DFT results

SrPb2Br5Cl (space group Cm), on the lattice of CaPb2Br5Cl
functional: r²SCAN
lowest q = 0 optical phonon frequency ν_opt (minus sign if imaginary): 21.60 cm^-1
direction-averaged optical dielectric constant: 3.937
direction-averaged n(0): 1.984

bismuthinite (bismuth sulphide) (space group Pnma), +1.5% biaxial strain in the (100) plane, other dimensions held
functional: r²SCAN+D3(BJ)
lowest q = 0 optical phonon frequency ν_opt (minus sign if imaginary): 14.37 cm^-1

B2 RhAl (space group Pm-3m)
functional: HSE
remark: without LO-TO splitting
highest Γ-point phonon frequency: 284 cm^-1

La2OSeF2 (space group R-3m)
functional: GGA-PBEsol
electron effective mass: 1.48 m₀

Rh8PdPt (space group P4/m)
functional: MACE-MPA-0 (machine-learned potential)
elastic constant C44: 159.2 GPa
Poisson's ratio (Voigt–Reuss–Hill average): 0.294
vL (polycrystal): 5.733 km/s
S-wave velocity of the polycrystalline material: 3.098 km/s
Debye temperature ΘD from the average sound velocity: 423.3 K

cubic indium mononitride, at 5 GPa
functional: r²SCAN
remark: without LO-TO splitting
highest Γ-point phonon frequency: 484 cm^-1
expt.: InN (F-43m): highest zone-centre phonon = 457 cm⁻¹ (film, Raman scattering)

MgAgP (space group P4/nmm)
functional: HSE
Hill shear modulus: 37.68 GPa
Hill-averaged Young's modulus: 98.21 GPa
elastic constant C11: 139.8 GPa
elastic constant C12: 38.34 GPa
elastic constant C13: 65.04 GPa
elastic constant C33: 134.9 GPa

Fe2SnGe (space group P4/mmm)
functional: RPA@PBEsol
remark: doubtful: it includes the strain energy of another functional's geometry
E_f: 0.3 eV/atom

Ga2Al2N3P (space group P3m1), -0.8% biaxial strain in the (0001) plane
functional: GGA-PBEsol
average volume per atom: 13 Å³ per atom

Ir3Pd3Ge2Si (space group P-6)
functional: MS-PBEl
remark: doubtful: it includes the strain energy of another functional's geometry
E_f: -0.3 eV/atom

Sn2Pb5Si (space group R3m)
functional: DFT-LDA
electronic density of states near the Fermi level (within about 0.4 eV): 0.233 states/eV per atom

Al2GaP3 (space group P3m1)
functional: PET-OMat-S (machine-learned potential)
average volume per atom: 21 Å³ per atom

gadolinium oxide fluoride (GdOF) (space group P4/nmm)
functional: r²SCAN+SOC
net magnetic moment μ: 2.3 μ_B/atom

high-pressure δ-divanadium pentoxide, +3% biaxial strain in the (010) plane
functional: GGA-PBEsol
calculated band gap Eg: 1.2 eV
expt.: unstrained V2O5 (Pmmn): band gap = 2.3 eV

InB3P3Sb (space group P3m1)
functional: HSE
lowest q = 0 optical phonon frequency ν_opt (minus sign if imaginary): 56.38 cm^-1

ordered ZnS0.4Te0.6 (space group Imm2)
functional: r²SCAN
average volume per atom: 25 Å³ per atom

Be3MgS3Se (space group P3m1)
functional: r²SCAN
hole effective mass mh* harmonically averaged over directions: 0.585 m₀

SnGeSi4 (space group Imm2)
functional: GGA-PBEsol
lowest q = 0 optical phonon frequency ν_opt (minus sign if imaginary): 72.17 cm^-1
average κL at 300 K: 43.15 W m-1 K-1
mean κ_lat of the monoisotopic crystal at T = 300 K: 48.34 W m-1 K-1

Ba2LaNbO6 (space group C2/m), +2% uniaxial strain along [100]
functional: WC
calculated band gap Eg: 3.1 eV

ordered Ta0.5Nb0.5Mo (space group C2/m)
functional: SevenNet-0 (machine-learned potential)
lowest q = 0 optical phonon frequency ν_opt (minus sign if imaginary): 71.96 cm^-1

AgCuMgSnTe4 (space group I-4), -2% uniaxial strain along [001]
functional: r²SCAN
strain energy per atom: 1.107 meV per atom
axial stress under uniaxial loading (tensile positive): -0.548 GPa

Ti2TaMo3 (space group P4mm)
functional: HSEsol
average volume per atom: 16 Å³ per atom

Ca2Co3Au (space group R-3m), -2% biaxial strain in the (10-10) plane
functional: CHGNet 0.3.0 (machine-learned potential)
remark: without LO-TO splitting
highest Γ-point phonon frequency: 206 cm^-1

InSc (space group P4/mmm)
functional: WC
calculated band gap Eg: 0.0 eV

Zn2CdO3 (space group Immm)
functional: MN12-SX
calculated band gap Eg: 1.8 eV

Ge4C (space group R3m)
functional: HSE
E_f: 0.5 eV/atom

CuZn3Te4 (space group P-43m)
functional: r²SCAN
average volume per atom: 28 Å³ per atom

RbSr2TaO5 (space group Immm)
functional: mBEEF
calculated band gap Eg: 3.8 eV

CsKNb2O6 (space group R3m)
functional: HSE12s
calculated band gap Eg: 4.4 eV

Sc3VRu4 (space group P4/mmm)
functional: LAK
E_f: -0.6 eV/atom

ferroelectric lithium metatantalate, +1.5% uniaxial strain along [0001]
functional: r²SCAN
remark: without LO-TO splitting
highest Γ-point phonon frequency: 911 cm^-1

In2Ga5P6Sb (space group R3m)
functional: PET-OMAD-S (machine-learned potential)
remark: without LO-TO splitting
highest Γ-point phonon frequency: 365 cm^-1